Calculated properties

Compound	Space group	System	Theory	Remark	Result	observed
Zn2TiO4	P4322	-	PET-OMat-S (machine-learned potential)	-	V/N 11.2 Å^3/atom	volume = 10.81 Å³/atom (diffraction)
lead ruthenium iron oxide (Pb3RuFe2O9)	P4/mmm	-	GGA-PBEsol	-	V/N 11.6 Å^3/atom	-
LiAuZn2Ge	I4mm	-	r²SCAN	without LO-TO splitting	maximum zone-center phonon frequency (no LO-TO splitting) 232 cm-1	-
ordered Cd0.75Zn0.25S0.5Te0.5	Pm	-	Stillinger-Weber (force field)	-	GH 29.34 GPa; aggregate Young's modulus Y (VRH) 75.18 GPa; VRH Poisson's ratio 0.281; longitudinal sound speed in the polycrystalline material 4.235 km/s; S-wave velocity of the polycrystalline material 2.336 km/s; elastic Debye temperature θD 255.6 K	-
hafnium zirconium tin nitride (Hf4ZrSnN8)	Amm2	+2.4% strain along [010], no Poisson relaxation	HSE	-	calculated bandgap 1.10 eV	-
C10H6Br2AuI4N2	P-1	-	PBEsol+D3(BJ)	doubtful: a missing or small moment may come from starting with too little spin, or none	DOS near EF (about ±0.4 eV) 0.112 states/eV per atom	-
Sr2CoN2O8	C2/m	at 2 GPa	r²SCAN	doubtful: the cells may be in different spin or electronic states, so their differences needn't come from the stated change	V/N 12.6 Å^3/atom	-
tin platinum oxide (SnPt2O6)	C2/m	+3% [001]/[010] shear strain	rev-vdW-DF2	-	calculated bandgap 1.44 eV	-
intermetallic TiZnIn2	P4/mmm	-	r²SCAN	-	elastic Debye temperature θD 334.7 K	-
Ti2Sb	Pnma	-	HSE	-	DOS near EF (about ±0.4 eV) 0.599 states/eV per atom	-
cesium strontium hydride (CsSrH3)	Pm-3m	+2% strain along [001], no Poisson relaxation	LDA (VWN)	-	calculated lowest direct bandgap 2.410 eV	-
NpAsS	P4/nmm	-	HISS	doubtful: the k-mesh, or the interpolation on it, may be too coarse	net magnetization 1.25 μB per atom	-